First-principles data

Co3Pt2PdNi6 [Pmm2] / EAM (force field) / polycrystalline shear modulus in the Voigt-Reuss-Hill approximation: 62.91 GPa / isotropic Young's modulus in the Voigt–Reuss–Hill (VRH) scheme: 170.1 GPa / Poisson's ratio (Hill): 0.352 / polycrystalline P-wave velocity: 4.772 km/s / speed of sound (shear waves, polycrystal): 2.282 km/s / Debye temperature Θ_D from the average sound velocity: 336.1 K
SmOBr [R-3m] / PBEsol / volume: 22.0 Å^3/atom; vs experimental value: SmOBr (P4/nmm): volume 20.50 Å³/atom (diffraction)
CsCrTe2 [R3m] / LDA / volume: 29.7 Å^3/atom
Rb2Sn3Te5 [C2/m] / PET-MAD-S 1.6 (machine-learned potential) / lowest zone-center optical phonon frequency (negative if imaginary): -37.04 cm^-1